BaPdInGa in R3m, (11-20) facet, 8.9-Å-thick slab; rMS-RPBEl; work function φ: 2.96 eV
Ag6BiAsO8 in R3; WC (remark: doubtful: it includes the strain energy of another functional's geometry); formation energy referenced to the R3c phases of Ag3AsO4 and Ag3BiO4: 44.16 meV per atom
Pt7Sn3 in C2/m, (100) surface, 22.8 Å film; N12; DOS within ~0.2 eV of E_F: 0.303 states/eV per atom
MnAuO3 in P-1; DFT-HSE06 (remark: not the ground state); computed largest gap near E_F: 2.039 eV; computed ε(lowest unoccupied) − ε(highest occupied): 2.039 eV; maximum local spin moment: 3.465 μ_B
FrCdCl3 in P63/mmc, Se_{Cl}, 1 of 18 replaced; EV93; total spin moment m_s of the cell: 1 μ_B; maximum local spin moment: 0.547 μ_B
AgSn4Se5 in I4/m; PBEsol+D3; DOS within ~0.2 eV of E_F: 0.348 states/eV per atom
Nb4NiInC2 in P-6m2, (11-20) facet, 6.2-Å-thick slab; DFT-PBEsol; DOS within ~0.2 eV of E_F: 0.652 states/eV per atom
CoPt3 in I4/mmm, Fe_{Co}, 1 of 8 replaced; MACE-MPA-0 (machine-learned potential); substitution energy: -0.57 eV
Li2PbGeS2Se2 in P2; AM05; reciprocal of the direction-averaged inverse hole effective mass: 0.564 m_e
NaMgSb in P4/nmm, Cu substituting for Mg, 1 in 8; DFT-r2SCAN; a-axis length: 4.556 angstrom; unit-cell edge length c: 7.681 angstrom; doped-site bond distance d_avg, averaged over the 12 nearest neighbours: 3.171 angstrom; change in cell volume per atom: -3.047 %
ordered Hf0.5Ti0.5SSe in P3m1, As_{S} (site 2 of 4), 1 of 12 replaced; HSE06+D3(BJ) (remark: doubtful: it includes the strain energy of another functional's geometry); substitution energy: 2.88 eV
Sc3FeSi3 in C2/m, Ni substituting for Fe, 1 in 6; DFT-r2SCAN; DOS within ~0.4 eV of E_F: 0.570 states/eV per atom
NaTaN2 in I-42d, (110) facet, 15.0-Å-thick slab; DFT-r2SCAN; surface energy σ: 2.01 J/m^2
Sb2Si2O7 in C2/m; BEEF-vdW; formation energy: -2.07 eV atom⁻¹
Cu4La3SbO4S2Se2 in I4mm; DFT-PBEsol (remark: doubtful); CBM effective mass: 0.55 m_e
TiZn3 in P63/mmc, (0001) facet, 8.5-Å-thick slab; DFT-HSE06; computed band-gap energy: 0.00 eV
VW in P4/nmm, (101) facet, 8.2-Å-thick slab; MS-B86bl (remark: doubtful: it includes the strain energy of another functional's geometry); surface energy σ: 3.33 J/m^2
orthorhombic FeSi2, Ru_{Fe} (site 1 of 2), 1 of 8 replaced; DFT-PBEsol; substitution energy: 0.13 eV
rutile-type IrO2; DFT (LDA); DOS within ~0.4 eV of E_F: 0.456 states/eV per atom
CsMgBi in P4/nmm; TM; reciprocal of the direction-averaged inverse hole effective mass: 0.405 m_e
G-phase MnAl12, Co_{Mn}, 1 of 4 replaced; DFT-HSE06; DOS within ~0.4 eV of E_F: 0.238 states/eV per atom
Cu4MnTe4 in I-42m, (001) facet, 17.7-Å-thick slab; BEEF-vdW; work function φ: 4.77 eV
In3Al4As4Sb3 in Cm, In_{Sb}^0 (site 1 of 3), calculated in a cell of 42 atoms; vdW-DF-cx (remark: doubtful: the moment doesn't fit the electron count, so bands are partly filled on this k-mesh); total spin moment m_s of the cell: 1.093 μ_B; maximum local spin moment: 0.235 μ_B
Ga8Sn in I4/mmm, (101) facet, 8.0-Å-thick slab; DFT-HSE06 (remark: doubtful); DOS within ~0.2 eV of E_F: 0.214 states/eV per atom
MgLaSc2Pd4 in R-3m, Hf substituting for Sc, 1 in 8; r²SCAN+SOC (remark: doubtful: it includes the strain energy of another functional's geometry); substitution energy: 0.55 eV
Hf4Zr3N8 in C2/m, W_{Zr} (site 2 of 2), 1 of 6 replaced; DFT-HSE06; substitution energy: 4.20 eV
ordered Al0.75Ga0.25SnTe in Pm; HSE06+D3(BJ); formation energy: -0.21 eV atom⁻¹
Ta5Cr in Cmmm, Va_{Cr}^0, supercell size: 24 atoms, chemical potential limit: Ta-rich; PET-MAD-S 1.6 (machine-learned potential); defect formation enthalpy ΔH_f: 2.53 eV
cinnabar-type CdTe, Au_{Cd}, 1 of 12 replaced; DFT-r2SCAN; a-axis length: 4.559 angstrom; unit-cell edge length c: 10.36 angstrom; doped-site bond distance d_avg, averaged over the 4 nearest neighbours: 2.907 angstrom; change in cell volume per atom: -1.508 %
Ba2LaRuO6 in P-1; BLYP (remark: not the ground state); maximum local spin moment: 1.874 μ_B; vs expt.: ordered moment = 1.96 μB (powder, for Ru, neutron diffraction)
Sr4Au2N in I4/mmm; DFT-r2SCAN; mean atomic volume: 29.5 Å^3/atom
AuInSb in P3m1, (11-20) facet, 8.1-Å-thick slab; DFT (LDA) (remark: doubtful: it includes the strain energy of another functional's geometry); surface energy σ: 0.88 J/m^2